Computed values

Q: What does r²SCAN+rVV10 give for a two-dimensional crystal of ordered W<sub>0.5</sub>Mo<sub>0.5</sub>Se<sub>2</sub> (space group Pmma, No. 51) (2-layer-thick film) (remark: doubtful)?
A: The electron effective mass m* is 0.68 m_e.

Q: What does SevenNet-l3i5 (machine-learned potential) give for Zn<sub>3</sub>STe<sub>2</sub>(100) (space group I-4m2, No. 119) (4.2 Å thick film)?
A: The surface energy per unit area is 0.2 J m⁻².

Task: estimate the HSE06@PBE result for ordered Si<sub>1.5</sub>Ge<sub>0.5</sub>C(100) (space group C2, No. 5) (14.9 Å thick film).
Answer: calculated minimum direct band gap 0.748 eV

Q: What does DFT-r2SCAN give for the (0001) surface of trigonal Te (space group P3121) (13.9 Å film)?
A: The work function φ is 4.6 eV.
In experiments on Te (P3121), the work function is 4.65 eV (photoelectric).

Task: estimate the DFT-r2SCAN result for Sr<sub>4</sub>As<sub>2</sub>O (space group I4/mmm, No. 139) (remark: doubtful: it includes the strain energy of another functional's geometry).
Answer: heat of formation -1.9 eV atom⁻¹

Q: What does DFT-r2SCAN give for As at a substitutional site (As<sub>Ge</sub>) in Ge (germanium) (12.5% As-doped)?
A: The a-axis lattice constant is 5.734 Å, the average distance from the impurity site to the 4 nearest atoms is 2.523 Å and the ΔV/V (per-atom volumes) is 3.148 %.

Q: What does DFT-r2SCAN give for a neutral C vacancy in Nb2CN (space group Imm2) (32-atom cell, from the pure elements)?
A: The E<sub>form</sub> is 1.7 eV.

Q: What does DFT-PBE give for the (010) surface of CuSe2 (space group Pnnm) (18.7 Å film)?
A: The surface energy per unit area is 0.1 J m⁻².

Task: estimate the DFT-PBEsol result for ordered AlP<sub>0.75</sub>As<sub>0.25</sub> (space group R3m, No. 160).
Answer: harmonic mean of the directional hole effective masses 0.336 m_e, Hill shear modulus 44.11 GPa, Young's modulus (Voigt–Reuss–Hill average) 112.4 GPa, second-order elastic constant C<sub>11</sub> 150.6 GPa and second-order elastic constant C<sub>12</sub> 53.85 GPa

Q: What does DFT-PBEsol give for Ga<sub>2</sub>InAlO<sub>6</sub> (space group R3, No. 146)?
A: The cell volume per atom is 10 Å3/atom.

Q: What does optB88-vdW give for a (001)-oriented surface of TiO<sub>2</sub> (titanium dioxide) (space group Pnma, No. 62) (13.5 Å thick film)?
A: The electron affinity is 4.0 eV.
Experiment gives TiO2 (phase not stated) an electron affinity of 3.9 eV.

Q: What does DFT-PBEsol give for the neutral S vacancy (V<sub>S</sub>) (site 1 of 2) in Zn<sub>6</sub>S<sub>2</sub>Se<sub>3</sub>Te (space group P3m1, No. 156) (36-atom supercell, referenced to the pure elements)?
A: The E<sub>form</sub> is 3.7 eV.

Task: estimate the MEAM (force field) result for FeNi(100) (space group C2/m, No. 12) (8.1 Å thick film).
Answer: surface energy per unit area 1.9 J m⁻²

Task: estimate the PET-OMAD-S (machine-learned potential) result for AlGaIn2Sb3As (space group Pm).
Answer: Hill shear modulus 22.99 GPa, Young's modulus (Voigt–Reuss–Hill average) 59.39 GPa, maximum zone-centre phonon frequency ω<sub>max</sub> of the modelled cell 309.9 cm^-1 and alloy formation enthalpy from the R3m parent compounds In<sub>2</sub>GaAlAs<sub>4</sub> and In<sub>2</sub>GaAlSb<sub>4</sub> 11.89 meV/atom

Task: estimate the DFT-r2SCAN result for AlGaNAs(11-20) (space group P3m1, No. 156) (10.8 Å thick film).
Answer: calculated minimum direct band gap 0.289 eV

Task: estimate the DFT-PBEsol result for the (11-20) surface of ScGaN2 (space group P3m1) (6.8 Å film).
Answer: ionization potential 4.3 eV

Q: What does MACE-MPA-0 (machine-learned potential) give for AuInTe2 (space group P3m1)?
A: The second-order elastic constant C<sub>11</sub> is 68.50 GPa, the second-order elastic constant C<sub>12</sub> is 44.10 GPa, the second-order elastic constant C<sub>13</sub> is 9.95 GPa, the second-order elastic constant C<sub>33</sub> is 30.49 GPa and the second-order elastic constant C<sub>44</sub> is -1.43 GPa.

Q: What does DFT-PBE give for a S dopant on a C site (S<sub>C</sub>) in TaTiCN (space group R3m, No. 160) (sublattice concentration 1/7)?
A: The electronic DOS in a window of about ±0.4 eV centered on the Fermi energy is 0.390 states/eV per atom.

Q: What does DFT-r2SCAN give for a neutral H interstitial in TaGe2 (space group P3212) (27-atom cell)?
A: The electronic DOS in a window of about ±0.4 eV centered on the Fermi energy is 0.287 states/eV per atom.

Task: estimate the r²SCAN+rVV10 result for Pd<sub>3</sub>B (space group Pnma, No. 62).
Answer: electronic DOS in a window of about ±0.4 eV centered on the Fermi energy 0.365 states/eV per atom

Q: What does DFT-PBEsol give for the neutral As vacancy (V<sub>As</sub>) in Ga<sub>3</sub>PAsSb (space group P3m1, No. 156) (24-atom supercell)?
A: The avg. 1NN radial relaxation around the defect (+ outward, − inward) is -0.498 Å and the displacement d<sub>max</sub> of the most displaced host atom is 1.698 Å.

Q: What does PW91 give for SnHfSi<sub>2</sub>O<sub>8</sub> (space group P-1, No. 2)?
A: The calculated band gap is 2.6 eV.

Q: What does PBE0@PBE give for a two-dimensional crystal of rhombohedral bismuth selenide (space group R-3m, No. 166) (1-layer)?
A: The calculated minimum direct band gap is 2.358 eV.
Experimentally, Bi2Se3 (tetradymite-type layered, R-3m) has an optical gap of 0.63 eV (few layers, film, 3 layers, optical absorption).

Q: What does DFT-PBEsol give for NiCoFe<sub>2</sub>(100) (space group I-4m2, No. 119) (3.5 Å thick film)?
A: The surface energy per unit area is 2.7 J m⁻².